DFT results

Within r²SCANh, cerium monosulfide (space group No. 225) is found to have a local spin moment on Ce of 1.04 μ_B. In experiments on CeS (Fm-3m), the ordered moment is 0.57 μB (for Ce).

Within revPBE+D3, CePt2 (space group Fd-3m) is found to have a local spin moment on Ce of 0.70 μ_B.

Within BEEF-vdW, Cu<sub>2</sub>CeSi<sub>2</sub> (space group No. 139) is found to have a local spin moment on Ce of 0.75 μ_B. Experimentally, it has an ordered moment of 0.1 μB (ThCr2Si2 type, for Ce, A-type, slight Si excess, spin-density wave, approximate).

Ga<sub>3</sub>Ce<sub>3</sub>Ge<sub>2</sub>O<sub>10</sub>S<sub>3</sub> (space group No. 190) was studied in r²SCAN+D4, where its local spin moment on Ce equals 0.94 μ_B.

CeRu4P12 (space group Im-3) was studied in SCAN, where its local spin moment on Ce equals 0.65 μ_B.

CeTe3 (space group Cmcm) was studied in optB86b-vdW, where its local spin moment on Ce equals 0.68 μ_B.

Within optB86b-vdW, cerium nitride (space group No. 225) is found to have a local spin moment on Ce of 0.28 μ_B.

Os<sub>4</sub>CeP<sub>12</sub> (space group No. 204) was studied in vdW-DF3-opt2, where its local spin moment on Ce equals 0.00 μ_B.

In<sub>3</sub>Ce (space group No. 221) was studied in r²SCAN+rVV10, where its local spin moment on Ce equals 0.93 μ_B. Experimentally, In3Ce (Pm-3m) has an ordered moment of 0.6 μB (for Ce, neutron scattering).

MoCeO<sub>4</sub>Cl (space group No. 7) was studied in revPBE+D3, where its local spin moment on Ce equals 0.81 μ_B and its local spin moment on Mo equals 0.07 μ_B.